Within rSCAN, trigonal intermetallic AuAg2 [P-3m1, No. 164] is found to have an atomic volume of 17.3 Å^3/atom.
rhombohedral intermetallic PtAgCu2 [R-3m, No. 166] was studied in GGA-PBE, where its formation energy per atom equals -0.03 eV/atom.
Cs2AgSbCl6 double perovskite [Fm-3m] was studied in LAK, where its electron effective mass m* equals 0.38 m0.
A nanosheet of niobium(IV) sulfide (biaxial strain ε∥ = +6%) was studied in GGA-PBE, where its work function Φ equals 6.37 eV.
Within PET-OMat-S (machine-learned potential), orthorhombic ordered TiTaSi1.5Ge0.5 [Pmm2, No. 25] is found to have a min. optical phonon freq. at Γ (imag. as negative) of 77.59 cm^-1.
half-Heusler ZrPdSn ((111) biaxial strain, ε∥ = +1.5%, ε⊥ = 0) was studied in GGA-PBE, where its E(ε) − E(0) equals 8.169 meV atom⁻¹ and its average of the two in-plane principal stresses (tension taken as positive) equals 3.869 GPa.
Within GGA-PBEsol, tetragonal Zn2BVAs4 [I-4, No. 82] is found to have a lattice parameter a of 5.348 Å, a lattice constant c of 10.87 Å, a crystallographic density Dx of 5.259 g/cc and an avg. NN distance rNN of 2.206 Å.
Cd2HgZnS4 [P3m1] was studied in Stillinger-Weber (force field), where its C44 equals 31.18 GPa, its Poisson's ratio (Hill) equals 0.291, its polycrystalline P-wave velocity equals 4.706 km s⁻¹, its polycrystalline transverse sound velocity equals 2.554 km s⁻¹ and its θD from elastic constants equals 296.2 K.
tetragonal GeBi2Te4 [I-4m2, No. 119] was studied in MACE-MPA-0 (machine-learned potential), where its atomic volume equals 33.9 Å^3/atom. Experiment gives GeBi2Te4 (R-3m) a volume of 29.61 Å³/atom (diffraction).
Within r²SCAN, Sr2CrN3 [P-1] (at 6 GPa) is found to have a lattice parameter a of 5.565 Å, a b-axis length of 5.861 Å, a lattice constant c of 6.556 Å, a crystallographic density Dx of 5.029 g/cc, an avg. NN distance rNN of 2.023 Å and a min. N–1NN distance of 1.705 Å. Experimentally, Sr2CrN3 (P-1) has a = 5.718, b = 5.954, c = 6.659 Å (single crystal, 173 K, single-crystal X-ray diffraction, on the paper's own axes).
Within DFT-LDA, BIn2N3 [P3m1] is found to have a formation energy per atom of -0.06 eV/atom.
Within rev-vdW-DF2, tetragonal BaSn2PAs [P4mm, No. 99] is found to have a density of states N(E) averaged over approximately EF ± 0.2 eV of 0.506 states/eV per atom.
Sn4SiGe3 [P3m1] was studied in DFT-LDA, where its density of states N(E) averaged over approximately EF ± 0.2 eV equals 0.093 states/eV per atom.
Ti4CdSnC2 [P-6m2] (on the lattice of Zr4CdSnC2) was studied in WC, where its density of states N(E) averaged over approximately EF ± 0.2 eV equals 0.626 states/eV per atom.
orthorhombic intermetallic CoFe [Amm2, No. 38] (uniaxially strained by -0.5% along [001]) was studied in GGA-PBE, where its lattice parameter a equals 2.838 Å, its b-axis length equals 4.017 Å, its lattice constant c equals 11.99 Å, its crystallographic density Dx equals 8.368 g/cc, its avg. NN distance rNN equals 2.431 Å and its min. Fe–1NN distance equals 2.423 Å. When unstrained CoFe (wairauite, Pm-3m) is measured, the density is 8.2 g/cm³.
Within r2SCAN+SOC, tetragonal barium metatitanate [P4mm, No. 99] ((100) biaxial strain, ε∥ = +1%, ε⊥ = 0) is found to have an E(ε) − E(0) of 2.288 meV atom⁻¹ and an average of the two in-plane principal stresses (tension taken as positive) of 2.745 GPa.
Within PET-OMat-S (machine-learned potential), Al4AsSb2P [Pm] is found to have a min. optical phonon freq. at Γ (imag. as negative) of 35.30 cm^-1.
hexagonal intermetallic Co6PtNi [P-6m2, No. 187] (uniaxially strained by +1% along [11-20]) was studied in EAM (force field), where its atomic volume equals 11.4 Å^3/atom.
Within PET-OMAD-S (machine-learned potential), rhombohedral ordered In0.75Ga0.25Sb0.25P0.75 [R3m, No. 160] (biaxially strained by -0.5% in the (0001) plane) is found to have an atomic volume of 25.9 Å^3/atom.
A nanosheet of germanium(II) selenide was studied in GGA-PBEsol (remark: without LO-TO splitting), where its maximum zone-center phonon frequency (no LO-TO splitting) equals 285 cm^-1.
Within r²SCAN, tetragonal barium zirconium lead oxide (Ba2ZrPbO6) [P4/mmm, No. 123] (remark: doubtful) is found to have a hole conductivity effective mass (directional harmonic mean) of 1.226 m0.
Within GGA-PBEsol, Fe6CoPt [P4/mmm] (-3.6% uniaxial strain along [110]) is found to have a density of states N(E) averaged over approximately EF ± 0.2 eV of 0.649 states/eV per atom, a spin polarization near the Fermi level of -43.64 % and a maximum local spin moment of 2.764 Bohr magnetons.
Within DFT-LDA, orthorhombic copper monoxide [Cmce, No. 64] (remark: doubtful) is found to have a density of states N(E) averaged over approximately EF ± 0.2 eV of 0.891 states/eV per atom.
Within r²SCAN, trigonal Pb3GeSn2 [P3m1, No. 156] (pressure: 2 GPa) is found to have a calculated E_gap of 0.00 eV.